Calculated properties

- ZrTaCrC in P-6m2: GGA-PBEsol computed energy band gap 0.00 eV
- beta-MoB in Cmcm, +0.8% uniaxial strain along [010]: r²SCAN strain energy per atom 0.899 meV per atom, stress along the uniaxial loading direction (positive for tension) 3.285 GPa
- C12H12Br2Cl2AuN2 in P-1, +2.4% uniaxial strain parallel to [100]: r²SCAN+rVV10 DOS within ~0.4 eV of E_F 0.091 states/eV per atom, strain energy per atom 0.232 meV per atom, stress along the uniaxial loading direction (positive for tension) 0.234 GPa
- C2H10N2S5 in P21212: r²SCAN+D3(BJ) ΔE_f -0.21 eV per atom
- MnCr6Al6 in Immm, fixed MnCr6Ga6 cell: GGA-PBEsol (remark: doubtful) spin polarization near the Fermi level 8.42 %
- Ba2SrIrSe6 in Fm-3m: MS2 (remark: doubtful: a missing or small moment may come from starting with too little spin, or none) DOS within ~0.2 eV of E_F 1.401 states/eV per atom
- NiZrO3 in R-3: SCAN net spin moment 0.40 μB per atom
- Pd3Pt2Ni3 in R3m, fixed Fe3Pt2Ni3 cell: GGA-PBEsol DOS within ~0.2 eV of E_F 1.503 states/eV per atom, spin polarization near the Fermi level -46.09 %, maximum spin magnetic moment on a single atom 0.760 μB
- ordered In0.5Ga0.5Sb0.75As0.25 in Pm: PET-MAD-S 1.6 (machine-learned potential) lowest optical-branch frequency at the BZ center (negative for an imaginary mode) 37.67 1/cm
- AlGeTe3 in P-31m, fixed InGeTe3 cell: HSE computed min. direct gap 1.513 eV
- ZrTiVN3 in P-3m1, P-3m1 order with 33% unlike pairs: GGA-PBEsol ΔE_f -1.61 eV per atom
- Zn4Pd6SnPb in C2/m, fixed Mg4Pd6SnPb cell: rev-vdW-DF2 DOS within ~0.4 eV of E_F 0.417 states/eV per atom
- MgLa2NiIn in P4/mmm, +3% shear strain between [110] and [001]: GGA-PBEsol DOS within ~0.2 eV of E_F 0.833 states/eV per atom, strain energy per atom 1.684 meV per atom, σ_shear 0.662 GPa
- Pd7AuIn4 in P-6m2: SCAN DOS within ~0.4 eV of E_F 0.337 states/eV per atom
- SnGe3Se2Te2 in R3m, -1.5% uniaxial strain along [1-100]: r²SCAN+rVV10 m_e* 0.25 m0
- ordered In0.2Ga0.2Al0.6Sb in Cm: GGA-PBEsol computed min. direct gap 0.637 eV
- Ac2NOCl in P3m1: SG4 Debye temperature derived from elastic moduli 227.0 K
- Ti5Mo3C2N2 in C2: r²SCAN atomic volume 12.7 Å^3/atom
- HgSnBi2 in P4/mmm: r²SCAN ΔE_f 0.17 eV per atom
- Rh2NiAl4 in R-3m: r²SCAN C33 262.2 GPa, C44 76.68 GPa, ν_VRH 0.288, isotropic aggregate V_P 6.644 km/s, polycrystalline transverse sound velocity 3.622 km/s, Debye temperature derived from elastic moduli 497.3 K
- SrGeCl6 in Fm-3m: PBEsol+D3(BJ)-ATM G_Hill 8.61 GPa, Young's modulus (Voigt–Reuss–Hill average) 23.41 GPa, C11 73.62 GPa, C12 4.79 GPa, C44 1.56 GPa
- CaTiN2 in I41/amd: GGA-PBEsol computed energy band gap 0.00 eV
- C5H5BO4 in P21/c: r²SCAN+D3(BJ) computed min. direct gap 2.733 eV
- BaCo2Si in P63/mmc, -2.4% biaxial strain in the (0001) plane: HSE net spin moment 0.81 μB per atom
- LuBiAl2O6 in P4/mmm: GGA-PBEsol m_e* 0.41 m0
- Mo5V3 in Cmmm: AM05 DOS within ~0.2 eV of E_F 0.542 states/eV per atom
- NiAs-type AlAs: TPSS atomic volume 18.3 Å^3/atom; vs expt.: AlAs (F-43m): volume 22.67 Å³/atom (diffraction)
- CoSnNi6 in P4/mmm: MACE-MPA-0 (machine-learned potential) B_0 188 GPa
- C4H16Cl4FeN2 in P21/c, at 0.5 GPa: r²SCAN+D3(BJ) maximum spin magnetic moment on a single atom 3.477 μB
- XeF2 in I4/mmm, +1.5% uniaxial strain along [001]: HSE06+D3 m_e* 1.55 m0
- Ga4Al3As7 in C2, C2 atomic arrangement with 62% mixed pairs: DFT-LDA ΔE_f -0.40 eV per atom
- YbI2 in Pnma, fixed EuI2 cell: HSE computed energy band gap 3.33 eV